DFT results

1. ZrGeSb (P4/nmm), -1% uniaxial strain along [001]: HSE06 calculated band gap 0.00 eV
2. Ti4TaV3C4 (R3m): PET-OMAD-S (machine-learned potential) (remark: doubtful: the cell is unstable against strain in DFT) shear modulus (Hill average) 33.89 GPa, Young's modulus (Hill average) 95.32 GPa, elastic constant C11 259.0 GPa, elastic constant C12 141.0 GPa, elastic constant C13 104.1 GPa, elastic constant C33 308.9 GPa
3. Rh3Pt (Pm-3m): HSE12s density of states within about 0.2 eV of the Fermi level 0.944 states/eV per atom, mean Fermi velocity 5.652 10⁵ m/s
4. luzonite-type Ga3InN4: PET-OMAD-S (machine-learned potential) bulk modulus 165 GPa
5. CdCu2SiS2Se2 (C2): r²SCAN formation energy -0.56 eV per atom
6. TiKF2Br2 (P4/mmm): MS-PBEl net magnetic moment 0.17 μB per atom
7. Al2AsSb (I-42d), +2.4% biaxial strain in the (001) plane, other dimensions held: LDA calculated band gap 1.00 eV
8. Cd5BeTe6 (R3): GLLB-SC mean electron effective mass 0.11 electron masses
9. Rh2RuTi3 (P4/mmm): r²SCAN volume 14.6 Å³ per atom
10. Ba3AlN3 (P63/m): PET-OMat-S+D3(BJ) (machine-learned potential) mean lattice thermal conductivity at 300 K 2.682 W/(m K), lattice thermal conductivity across the c axis at 300 K 2.101 W/(m K), lattice thermal conductivity along the c axis at 300 K 3.842 W/(m K), mean lattice thermal conductivity at 300 K with a single isotope of each element 2.687 W/(m K)
11. Ir4ZrHf3As4 (P-43m): HSE06 mean electron effective mass 0.08 electron masses
12. Ga2Pt4CaSr3 (C2): BEEF-vdW density of states within about 0.4 eV of the Fermi level 0.464 states/eV per atom, energy of mixing from Ca2Pt2Ga and Sr2Pt2Ga in the Immm structure 6.872 meV/atom
13. Nb4B2SnSb (P-6m2), on the lattice of Nb4B2SnAs: r²SCAN resistivity at 300 K 19.6 μΩ cm
14. MoRh2Cu (I4/mmm): LDA density of states within about 0.4 eV of the Fermi level 0.649 states/eV per atom
15. HgCdSe2 (R3m): r²SCAN volume 29.2 Å³ per atom
16. Hg2Pb2AsP2Sb (C2): r²SCAN formation energy 0.13 eV per atom
17. SnCd2SiAs4 (I-4): r²SCAN mean electron effective mass 0.04 electron masses
18. Al2AuLiS4 (I-4): PBEsol formation energy -0.96 eV per atom
19. Ga4PBiSb2 (Pmm2): LDA volume 26.2 Å³ per atom
20. GaInAg2SeTe3 (P1), at 6 GPa: PBEsol (remark: without LO-TO splitting) highest zone-center phonon frequency 260 cm⁻¹
21. BaHBrCl (Pm): r²SCAN (remark: without LO-TO splitting) highest zone-center phonon frequency 4381 cm⁻¹
22. Ta3Si2 (P4/mbm): r²SCAN volume 15.6 Å³ per atom
23. NaAlS2 (R-3m): MACE-MPA-0 (machine-learned potential) (remark: without LO-TO splitting) highest zone-center phonon frequency 394 cm⁻¹
24. AlAgCl3Br (P1), on the lattice of AgGaCl3Br: HSE06 calculated smallest direct gap 5.124 eV
25. In2CdGeAs4 (I-42m), on the lattice of CdIn2SiAs4: r²SCAN mean distance to the nearest neighbour 2.500 Å, mean distance from the Ge site to its 4 nearest neighbours 2.426 Å
26. AlNbSc2C (P4/mmm): MS1 density of states within about 0.2 eV of the Fermi level 0.587 states/eV per atom
27. CdI2-type silicon(IV) sulfide, +1% uniaxial strain along [11-20]: PBEsol+D3(BJ) volume 17.0 Å³ per atom [lab value: unstrained SiS2 (I-42d): volume 21.34 Å³/atom (diffraction)]
28. ScInZnSe3 (Cmcm): PET-OMAD-S (machine-learned potential) formation energy -0.98 eV per atom
29. ScIr2Ga (Fm-3m): HSE06 density of states within about 0.2 eV of the Fermi level 0.068 states/eV per atom
30. Ag3LaSi (I4mm): BEEF-vdW volume 22.2 Å³ per atom
31. SiC2N4 (Pn-3m), at 1 GPa: HLE16 mean electronic relative permittivity 2.332, long-wavelength refractive index (mean over directions) 1.527, birefringence (extraordinary less ordinary index) 0.000
32. AlGaCu2Te4 (I-4): MACE-MPA-0 (machine-learned potential) bulk modulus 49 GPa